Calculated properties

Formula  Space group  Case  Functional  Remark  Result  expt.
rhombohedral Sc2SiTe  R3m, No. 160  on the lattice of Sc2GeTe  revTPSS  -  density of states within about 0.2 eV of the Fermi level 0.319 states/eV per atom; mean Fermi velocity 4.068 10⁵ m/s  -
tetragonal SnSi6C  P-42m, No. 111  -  HSE06 hybrid DFT  -  volume 18.5 Å³ per atom  -
NbSe2  P63/mmc  -  SCAN+rVV10  -  density of states within about 0.4 eV of the Fermi level 0.599 states/eV per atom  -
monoclinic SnReS4  Cm, No. 8  -  optB88-vdW  -  calculated band gap 0.00 eV  -
2H-VS2  -  -  SCAN  -  net magnetic moment 0.33 μB per atom  -
tetragonal Ba3CoN2O  P4/mmm, No. 123  -  r2SCAN meta-GGA  -  volume 21.8 Å³ per atom  -
tetragonal CsRbCaH4  I4mm, No. 107  +1.5% shear strain between [100] and [001]  r2SCAN meta-GGA  -  lowest optical phonon at the zone centre (negative if imaginary) 53.76 cm⁻¹; mean electronic relative permittivity 2.907; long-wavelength refractive index (mean over directions) 1.705  -
orthorhombic ZnHgSe2  Cmmm, No. 65  -  DFT-LDA  -  volume 26.2 Å³ per atom  -
BaMgAu2Zn  I-4m2  -  MACE-MPA-0 (machine-learned potential)  -  bulk modulus 46 GPa  -
Sr2ZnO2Br2  C2/m  -1% biaxial strain in the (100) plane  MACE-MPA-0 (machine-learned potential)  -  energy relative to the unstrained cell 0.943 meV/atom; mean in-plane stress, positive in tension -0.689 GPa  -
tetragonal AgInGeSe4  I-4, No. 82  -  DD-r2SCANH  -  calculated band gap 2.14 eV  AgInGeSe4 (tetragonal): band gap = 1.58 eV
1T-SnSe2  -  -  optB88-vdW  -  calculated band gap 0.57 eV  band gap = 1.2 eV (300 K, optical absorption)
tetragonal Ca3SnSe4  P4/mmm, No. 123  -  r2SCAN meta-GGA  -  volume 26.6 Å³ per atom  -
hexagonal BaCd5  P6/mmm, No. 191  on the lattice of BaAg5  HSEsol+SOC  doubtful  density of states within about 0.2 eV of the Fermi level 0.339 states/eV per atom  -
orthorhombic BaMgZnGa2  F222, No. 22  -  OFR2  -  density of states within about 0.4 eV of the Fermi level 0.493 states/eV per atom  -
trigonal CoBi2O6  P-31m, No. 162  -  DFT-LDA  doubtful: it includes the strain energy of another functional's geometry  formation energy -0.96 eV per atom  -
orthorhombic Ga5AlP4Sb2  Pmm2, No. 25  -  HSE06 hybrid DFT  -  formation energy -0.40 eV per atom  -
Hf2TaNb5S12  P1  -  DFT-LDA  -  mean electron effective mass 0.53 electron masses  -
orthorhombic ZrNi5  Cmmm, No. 65  on the lattice of TiNi5  DFT (PBEsol)  -  density of states within about 0.2 eV of the Fermi level 0.891 states/eV per atom  -
V3CrB2  Fmm2  -  r2SCAN meta-GGA  -  formation energy -0.51 eV per atom  -
trigonal BaSi2  -  -1.6% uniaxial strain along [11-20]  rMS-RPBEl  -  density of states within about 0.2 eV of the Fermi level 0.270 states/eV per atom; mean Fermi velocity 5.630 10⁵ m/s; energy relative to the unstrained cell 1.995 meV/atom; uniaxial stress, positive in tension -1.579 GPa  -
Sn3SeTe2  Immm  on the lattice of Pb3SeTe2  optB88-vdW  -  calculated smallest direct gap 0.172 eV  -
trigonal In4NPAs2  P3m1, No. 156  -1.5% biaxial strain in the (10-10) plane  r2SCAN+SOC  -  density of states within about 0.2 eV of the Fermi level 0.063 states/eV per atom; energy relative to the unstrained cell 4.000 meV/atom; mean in-plane stress, positive in tension -1.792 GPa  -
Pb4CdS3Se2  R3m  -  HSE06 hybrid DFT  -  calculated band gap 0.97 eV  -
orthorhombic Cd4SnTe5  Imm2, No. 44  -  HSE06 hybrid DFT  -  volume 37.4 Å³ per atom  -
RuCuGa2  P4/mmm  -  DFT (PBEsol)  -  density of states within about 0.2 eV of the Fermi level 0.482 states/eV per atom; mean Fermi velocity 5.451 10⁵ m/s; elastic constant C11 270.6 GPa; elastic constant C12 99.65 GPa; elastic constant C13 152.9 GPa; elastic constant C33 237.2 GPa  -
tetragonal Li2SrSnTe4  I-42m, No. 121  -  r2SCAN meta-GGA  doubtful  mean electronic relative permittivity 6.719; long-wavelength refractive index (mean over directions) 2.592  -
trigonal In2Al2PSb3  P3m1, No. 156  -  HSE06 hybrid DFT  without LO-TO splitting  highest zone-center phonon frequency 415 cm⁻¹  -
monoclinic TaCoRh  C2/m, No. 12  -  r2SCAN meta-GGA  -  lowest optical phonon at the zone centre (negative if imaginary) 109.4 cm⁻¹  -
rhombohedral KZn2BS3Cl2  R32, No. 155  -  r2SCAN+D3(BJ)-ATM  -  calculated smallest direct gap 3.493 eV  -
tetragonal TiAuZn2  P4/mmm, No. 123  -  HSE06 hybrid DFT  -  elastic constant C13 92.36 GPa; elastic constant C33 155.2 GPa; elastic constant C44 66.17 GPa; Poisson's ratio (Hill average) 0.340  -
tetragonal SrLa2AlN  P4/mmm, No. 123  -  r2SCAN meta-GGA  -  density 4.971 g/cm³; mean distance to the nearest neighbour 2.775 Å; lattice constant a 5.108 Å; lattice constant c 5.203 Å; mean distance from the N site to its 6 nearest neighbours 2.570 Å  -